First-principles data

Q: What does MACE-MPA-0 (machine-learned potential) give for InRh in Pm-3m (in the MgRh lattice) (remark: without LO-TO splitting)?
A: The maximum zone-center phonon frequency (no LO-TO splitting) is 209 1/cm.

Task: estimate the PET-MAD-S 1.6 (machine-learned potential) result for LaAsS3 in P21/m (remark: without LO-TO splitting).
Answer: maximum zone-center phonon frequency (no LO-TO splitting) 390 1/cm

Task: estimate the PET-OMat-S (machine-learned potential) result for AuInSSe in R3m (remark: without LO-TO splitting).
Answer: maximum zone-center phonon frequency (no LO-TO splitting) 202 1/cm

Q: What does DFT-LDA give for YScN2 in P4/mmm (remark: without LO-TO splitting)?
A: The maximum zone-center phonon frequency (no LO-TO splitting) is 542 1/cm.

Task: estimate the PET-OMat-S (machine-learned potential) result for HfNiGeSi in Pm (remark: without LO-TO splitting).
Answer: maximum zone-center phonon frequency (no LO-TO splitting) 351 1/cm

Q: What does r2SCAN meta-GGA give for a nanosheet of tantalum(IV) telluride (under an in-plane biaxial strain of +3%) (remark: without LO-TO splitting)?
A: The maximum zone-center phonon frequency (no LO-TO splitting) is 193 1/cm.

Q: What does r²SCAN+rVV10 give for HfPtS2Se2 in Pm (+6.75% shear, axes [010] and [100]) (remark: without LO-TO splitting)?
A: The maximum zone-center phonon frequency (no LO-TO splitting) is 333 1/cm.

Q: What does MACE-MPA-0 (machine-learned potential) give for HfTi6C2N5 in R3m (remark: without LO-TO splitting)?
A: The maximum zone-center phonon frequency (no LO-TO splitting) is 679 1/cm.

Q: What does GFN1-xTB (tight binding) give for a nanosheet of lead(II) selenide (uniaxial ΔL/L_0 = +1% along the in-plane direction orthogonal to a shortest lattice vector) (remark: without LO-TO splitting)?
A: The maximum zone-center phonon frequency (no LO-TO splitting) is 200 1/cm.

Measurements on GaN (P63mc) find a highest zone-centre phonon of 692 cm⁻¹ (300 K, inelastic x-ray scattering).
Task: estimate the r2SCAN meta-GGA result for gallium(III) nitride (remark: without LO-TO splitting).
Answer: maximum zone-center phonon frequency (no LO-TO splitting) 697 1/cm

Q: What does PET-OMat-S (machine-learned potential) give for Ba3Pb2O7 in I4/mmm (remark: without LO-TO splitting)?
A: The maximum zone-center phonon frequency (no LO-TO splitting) is 547 1/cm.

Task: estimate the PET-OMat-S (machine-learned potential) result for Sr2MnPtO6 in P4/mmm (remark: without LO-TO splitting).
Answer: maximum zone-center phonon frequency (no LO-TO splitting) 637 1/cm